compound & space group & case & theory & remark & result & lab value \\
\hline
tetragonal AgY₂Ge₂ & P4/mbm & (100) in-plane biaxial strain of +2%, no out-of-plane cell relaxation & PBEsol & doubtful: the average over energy may be far from the value at the Fermi level itself, and can even change the other way & density of states within about 0.2 eV of the Fermi level 0.502 states/eV per atom & - \\
Ge2SnZrO6 & Fm-3m & - & MACE-MPA-0 (machine-learned potential) & - & volume 14 Å³/atom & - \\
tetragonal ScAuTi₂O₆ & I4̄2m & - & r2SCAN & - & electron effective mass 0.55 m_e & - \\
trigonal CdZnSe₂ & P3m1 & - & HSE06@PBE & - & computed band gap 1.6 eV & CdZnSe2 (alloy, F-43m): band gap 2.1 eV (experimental value quoted from Adachi's 2009 compilation) \\
trigonal SnSiC₂ & P3m1 & +3% axial strain in the [11̄00] direction & PET-MAD-S 1.6 (machine-learned potential) & - & energy relative to the unstrained cell 10.69 meV/atom; uniaxial stress, positive in tension 8.598 GPa & - \\
rhombohedral MgZn₇O₈ & R3m & (101̄0)-plane biaxial strain: -1% & PBE & - & volume 12 Å³/atom & - \\
GaAlO3 & Cm & -3% biaxial strain in the (010) plane & GLLB-SC & - & computed smallest direct gap 5.919 eV & GaAlO3 (alloy, R-3c): band gap 6.45 eV (film, XPS energy-loss onset) \\
tetragonal NiCuAl₂ & P4/mmm & (110) in-plane biaxial strain of -4.5%, no out-of-plane cell relaxation & PBE & - & density of states within about 0.2 eV of the Fermi level 0.223 states/eV per atom; mean Fermi velocity 9.220 10⁵ m/s; energy relative to the unstrained cell 61.67 meV/atom; mean in-plane stress, positive in tension -19.42 GPa & - \\